DFT (PBEsol) gives SnSi3Ge4 (Cm, No. 8) a density of states within about 0.4 eV of the Fermi level of 0.099 states/eV per atom.
PET-OMAD-S+D3(BJ) (machine-learned potential) predicts that HfO2 (P42/nmc) has a volume of 10.7 Å³ per atom. As measured, HfO2 (P21/c) has a volume of 11.53 Å³/atom (diffraction).
MACE-MPA-0 (machine-learned potential) predicts that K3NaTe2O6 (P-3) has a formation energy of -1.64 eV per atom.
DFT (r2SCAN) predicts that HgMg3Li4 (Im-3m, No. 229) has a volume of 19.0 Å³ per atom.
DFT (PBEsol) predicts that a (11-20) slab of Al2InYN4 (R3m, No. 160) (4.7 Å thin film) has a surface energy of 1.26 J/m².
WC predicts that NaK3Se2O6 (P-3, No. 147) has a volume of 17.2 Å³ per atom.
DFT (PBEsol) predicts that a (110) thin film of strontium monotelluride (SrTe) (~9 Å thick, outermost Sr replaced by Ba) has an ionization potential of 3.94 eV.
DFT (r2SCAN) predicts that sodium tetrahydridogallate (NaGaH4) (Cmcm, No. 63) has a computed widest gap near the Fermi level of 5.340 eV and a computed gap between filled and empty levels of 5.340 eV.
DFT-LDA gives the (001) surface of Sc2SnO5 (Cmcm) (10.4 Å film) an electron affinity of 2.47 eV.
rev-vdW-DF2 gives a (111) slab of AuCu3-type Pd3Lu (4.6 Å thin film) (remark: doubtful: it includes the strain energy of another functional's geometry) a surface energy of 1.70 J/m².
PW91 predicts that SnMg2SiN4 (I-4, No. 82) (+3% biaxial strain in the (001) plane) has a computed widest gap near the Fermi level of 1.981 eV and a computed gap between filled and empty levels of 1.981 eV.
DFT (r2SCAN) predicts that Ga2Li2SiGe (P-4m2, No. 115) has a shear modulus (Hill average) of 48.38 GPa, a Young's modulus (Hill average) of 115.0 GPa, an energy of mixing from LiGaSi and LiGaGe in the F-43m structure of 0.971 meV/atom, a Poisson's ratio (Hill average) of 0.189, a longitudinal speed of sound in a polycrystal of 5.558 km/s and a transverse speed of sound in a polycrystal of 3.443 km/s.
DFT (PBEsol) gives AlGa3O6 (Cm) a lattice constant a of 12.15 Å, a lattice constant b of 3.006 Å, a lattice constant c of 5.775 Å, a density of 5.390 g/cm³, a mean distance to the nearest neighbour of 1.857 Å and a β of the conventional cell of 104.0 °.
DFT (PBEsol) predicts that a neutral Ti-site vacancy (VTi) in Ti2ZrHfSi8 (C222, No. 21) (36 atoms per supercell) has a mean outward shift of the defect site's first shell of neighbours of 0.000 Å and a largest shift of a host atom of 0.081 Å.
DFT (PBEsol) predicts that SnCs2Br2I4 (I4/mmm, No. 139) has a volume of 40.6 Å³ per atom.
DFT (PBE) predicts that a (100) thin film of PtNi (parent-cubic {111} orientation, thickness of about 9 Å, with replacement of the outermost platinum by copper) has a mean distance to the nearest neighbour of 2.520 Å, a height between the outermost atoms of 6.388 Å and a distance from a replaced site to the nearest atom of the rest of the film of 2.587 Å.